DFT results

We ran rMS-RPBEl on L21 MnPd2In (at 2.5 GPa) and found that its density of states within about 0.2 eV of the Fermi level is 0.431 states/eV per atom, its mean Fermi velocity is 8.016 10⁵ m/s, its spin polarisation near the Fermi level is -17.87 % and its largest spin moment on one atom is 4.123 μB. When MnPd2In (cubic, Fm-3m) at ambient pressure is measured, the ordered moment is 4.3 μB (for Mn, 4.2 K).
We ran rev-vdW-DF2 on MoPtAl2 (P4/mmm) (-1% biaxial strain in the (001) plane) and found that its density of states within about 0.2 eV of the Fermi level is 0.708 states/eV per atom, its mean Fermi velocity is 3.316 10⁵ m/s, its energy relative to the unstrained cell is 1.186 meV/atom and its mean in-plane stress, positive in tension is -1.081 GPa.
We ran optB88-vdW on Sn2SSeTe2 (R3m) and found that its density of states within about 0.2 eV of the Fermi level is 0.697 states/eV per atom.
When SnSi2 (Imma) (-1.5% biaxial strain in the (001) plane) is calculated with PBEsol, the density of states within about 0.2 eV of the Fermi level is 0.172 states/eV per atom, the energy relative to the unstrained cell is 3.542 meV/atom and the mean in-plane stress, positive in tension is -1.431 GPa.
We ran LDA on RuPt2CuAl2 (P-4m2) and found that its density of states within about 0.2 eV of the Fermi level is 0.681 states/eV per atom.
When IrPt4Al5 (P4/m) is calculated with TPSS (remark: doubtful), the density of states within about 0.2 eV of the Fermi level is 0.315 states/eV per atom.
When TiW3 (P4/nmm) is calculated with r2SCAN, the density of states within about 0.2 eV of the Fermi level is 0.919 states/eV per atom.
We ran LAK on Sc3Ir2Ag (P4/mmm) (remark: doubtful) and found that its density of states within about 0.2 eV of the Fermi level is 0.357 states/eV per atom.
We ran HSE06 on Nb (Im-3m) (+2% biaxial strain in the (001) plane, other dimensions held) and found that its density of states within about 0.2 eV of the Fermi level is 1.300 states/eV per atom and its mean Fermi velocity is 6.437 10⁵ m/s.
When Co8N (Fm-3m) (+1.5% shear strain between [001] and [110]) is calculated with HSE06 (remark: doubtful: the cells may be in different spin or electronic states, so their differences needn't come from the stated change), the density of states within about 0.2 eV of the Fermi level is 0.152 states/eV per atom, the spin polarisation near the Fermi level is 11.81 %, the largest spin moment on one atom is 2.026 μB, the energy relative to the unstrained cell is -62.05 meV/atom and the shear stress is 4.340 GPa.
We ran LDA on PdAuIn2 (P-3m1) (+3% biaxial strain in the (0001) plane, other dimensions held) and found that its density of states within about 0.2 eV of the Fermi level is 0.429 states/eV per atom, its mean Fermi velocity is 8.988 10⁵ m/s, its energy relative to the unstrained cell is 25.00 meV/atom and its mean in-plane stress, positive in tension is 5.994 GPa.
When Ga2AlBSb4 (P3m1) is calculated with WC, the density of states within about 0.2 eV of the Fermi level is 0.050 states/eV per atom.
We ran MS-PBEl on FeAl (Imma) (remark: doubtful: it relaxed to a cell whose proportions differ from the given one's by over 8%) and found that its density of states within about 0.2 eV of the Fermi level is 0.541 states/eV per atom, its mean Fermi velocity is 4.031 10⁵ m/s, its spin polarisation near the Fermi level is -28.35 % and its largest spin moment on one atom is 2.092 μB. As measured, FeAl (Pm-3m) has an ordered moment of 0 μB (for Fe).
When HfAl2 (P6/mmm) is calculated with TM, the density of states within about 0.2 eV of the Fermi level is 0.422 states/eV per atom and the mean Fermi velocity is 6.340 10⁵ m/s.
We ran r2SCAN on MoRh2Al (P4/mmm) and found that its density of states within about 0.2 eV of the Fermi level is 0.341 states/eV per atom, its mean Fermi velocity is 5.712 10⁵ m/s, its shear modulus (Hill average) is 143.2 GPa, its Young's modulus (Hill average) is 361.2 GPa, its elastic constant C11 is 477.2 GPa and its elastic constant C12 is 101.7 GPa.
We ran LDA on GeSi3 (R-3) (+1% biaxial strain in the (0001) plane, other dimensions held) and found that its density of states within about 0.2 eV of the Fermi level is 0.120 states/eV per atom.
We ran r²SCAN+rVV10 on TiNbMoZn (P4mm) (-2% uniaxial strain along [001]) and found that its density of states within about 0.2 eV of the Fermi level is 0.777 states/eV per atom, its mean Fermi velocity is 3.012 10⁵ m/s, its energy relative to the unstrained cell is 3.408 meV/atom and its uniaxial stress, positive in tension is -3.678 GPa.
When PtSe (R3m) is calculated with PBEsol (remark: doubtful), the density of states within about 0.2 eV of the Fermi level is 0.460 states/eV per atom.
When Sc5Co4Cu (P4/mmm) is calculated with HSE06, the density of states within about 0.2 eV of the Fermi level is 0.248 states/eV per atom.
When SrZnIn2Sn (I4mm) is calculated with PBEsol, the density of states within about 0.2 eV of the Fermi level is 0.273 states/eV per atom, the Drude plasma energy (mean over directions) is 3.782 eV, the Drude plasma energy (in the basal plane) is 4.219 eV and the Drude plasma energy (along c) is 2.705 eV.
When Ta2CrIr (P4/mmm) is calculated with r2SCAN, the density of states within about 0.2 eV of the Fermi level is 0.656 states/eV per atom and the mean Fermi velocity is 3.951 10⁵ m/s.
When ZrSiSb2 (Amm2) is calculated with PBEsol (remark: doubtful), the density of states within about 0.2 eV of the Fermi level is 0.118 states/eV per atom and the Drude plasma energy (mean over directions) is 2.320 eV.
When BaAg2SnO4 (I222) is calculated with PBEsol+D3(BJ), the density of states within about 0.2 eV of the Fermi level is 0.052 states/eV per atom.
When LaIr2GeSi (I4mm) is calculated with r²SCAN+rVV10, the density of states within about 0.2 eV of the Fermi level is 0.336 states/eV per atom.